Calculated properties

crystal, symmetry, case, functional, remark, computed band gap [eV], measured
RbRhS2, R-3m, -, HSE06 hybrid DFT, -, 2.2, -
Li3N, P6/mmm, -, GW (G0W0 from PBE), -, 1.8, band gap 2.2 eV (300 K)
Ca3MgZn3, Imm2, -, HSE06 hybrid DFT, -, 0.0, -
barium aluminum niobate, Fm-3m, -, r2SCAN meta-GGA, -, 3.5, -
B5AlN4P2, R3, biaxially strained by -0.5% in the (0001) plane, HSE06 hybrid DFT, -, 3.2, -
Mo2STe3, Pm, -, HSE06 hybrid DFT, -, 0.0, -
copper(I) phosphide, Pm-3m, -, DFT (PBEsol), -, 0.4, -
SrCaPt6Al4, P6/mmm, -, HSE06 hybrid DFT, -, 0.0, -
Mg3S2Te, P-3m1, -2% uniaxial deformation along [11-20], TASK, -, 1.8, -
GeAs2Te4, R-3m, "+1% biaxial strain in (0001), no Poisson relaxation", HSE06 hybrid DFT, -, 0.5, -
Sr2ScTaO6, P4/mmm, "+1.5% [001] uniaxial strain, lateral dimensions fixed", rSCAN, -, 1.8, -
LaI3, -, sheet, HISS, -, 3.3, -
CH4N2Te, P21/c, -, rVV10, -, 2.8, -
Au3Ge, I4/mcm, 9 GPa, HSE06 hybrid DFT, -, 0.0, -
RaHg2P2, P-3m1, -, TM, -, 0.0, -
C14H8S6, P21/c, at 3 GPa, HSE06+D3(BJ), doubtful: the cell isn't fully relaxed, 1.4, -
Li3AgI4, Amm2, -, DSH, -, 5.4, -
molybdenum, Pm-3n, -, DFT (PBEsol), -, 0.0, "Mo (Im-3m): band gap 0 eV (a metal, no gap)"
SrPd4O8, R-3m, -, HSE06 hybrid DFT, -, 0.0, -
Cs2HgTe2, C2/m, -, MN12-SX, -, 1.7, -
Ge3Si, P21/m, "+2% biaxial strain in the (001) plane, other dimensions held", LDA+SOC, -, 0.0, -
MgTe2O5, C2/c, -, DFT-LDA, -, 2.4, -
Fe7SnAl4, P-3m1, keeping the Fe7GaAl4 lattice, r2SCAN meta-GGA, -, 0.0, -
HfZr3STe7, P3m1, at 4.5 GPa, r2SCAN+rVV10, -, 0.0, -
CoNi3Al2, Pmmm, UUD spin structure, DFT (PBEsol), -, 0.0, -
FeIr4AgGa2, P4/mmm, -, SCAN+rVV10, -, 0.0, -
La3TiSb5, P63/mcm, -2% uniaxial deformation along [11-20], DFT (PBEsol), -, 0.0, -
RbNbS3, Amm2, keeping the KNbS3 lattice, TASK, -, 0.3, -
Ag2CrO2, P-3m1, UUD spin structure, TASK, -, 0.0, -
SnAl2C, R-3m, -, HSE06 hybrid DFT, -, 0.0, -
Ca2Ga2O5, Ima2, "+2% biaxial strain in (001), no Poisson relaxation", GW (G0W0 from HSE06), -, 4.4, -
Sc4PSeS2, P2/m, -, BLYP, -, 0.0, -